Simulation summary

[DFT-LDA] MgZnO₂ [R3̄m], uniaxial strain ∥ [0001]: +2%: computed minimum direct band gap = 2.138 eV [lab value: MgZnO2 (alloy, P63mc): band gap = 4.5 eV (film)]